Calculated properties

indium monoantimonide (InSb) | GGA-PBEsol | mean atomic volume 34.3 Å3/atom [observed: volume 33.85 Å³/atom (diffraction)]
Al$_5$P$_4$As [I$\bar{4}$, tetragonal] | GGA-PBEsol | mean atomic volume 20.9 Å3/atom
PtAg$_3$ [Pm$\bar{3}$m, cubic] | CHGNet 0.3.0 (machine-learned potential) | mean atomic volume 17.1 Å3/atom
In$_5$GaTe$_2$Se$_4$, two-dimensional structure, strained -1.5% along both in-plane axes | revPBE (remark: doubtful) | electron affinity (EA) 3.79 eV
Ga$_3$Al$_3$P$_5$As [P3m1, trigonal], +1% biaxial strain parallel to (0001) | GGA-PBEsol | harmonic mean of the directional hole effective masses 0.330 mₑ | ΔE vs. the undeformed cell 2.272 meV/atom | average of the two in-plane principal stresses (tension taken as positive) 1.829 GPa
Al2AsSb [R3m] | GGA-PBE | C13 28.69 GPa | C33 115.0 GPa | C44 29.36 GPa
Ga$_3$AlSb$_4$ [Pmm2, orthorhombic], +0.75% strain applied along the [010] axis | GGA-PBEsol (remark: doubtful: the gap is so narrow that the bands may be inverted) | electron effective mass 0.02 mₑ
2H-tungsten(IV) selenide | GFN1-xTB (tight binding) | theoretical lowest direct bandgap 1.970 eV [observed: smallest direct gap 1.62 eV (spectroscopic ellipsometry)]
V3TiS4Se4 [P-6m2] | r2SCAN+rVV10 | electronic density of states near the Fermi level (within about 0.4 eV) 0.241 states/eV per atom | spin polarisation near the Fermi level 1.78 % | largest on-site spin moment 1.069 μB
Ba$_2$ZrTiO$_6$ [Fm$\bar{3}$m, cubic], +1% strain applied along the [110] axis | PET-OMat-S+D3(BJ) (machine-learned potential) (remark: without LO-TO splitting) | highest phonon wavenumber at q = 0 (without LO–TO splitting) 760 1/cm
Cd$_6$S$_5$Se [Cm, monoclinic], +2% biaxial strain parallel to (001) | GGA-PBEsol | ΔE vs. the undeformed cell 3.877 meV/atom | average of the two in-plane principal stresses (tension taken as positive) 1.321 GPa
HfZr$_2$NbO$_8$ [R$\bar{3}$m, rhombohedral], under an applied pressure of 7.5 GPa | AM05 (remark: doubtful) | electronic density of states near the Fermi level (within about 0.4 eV) 0.311 states/eV per atom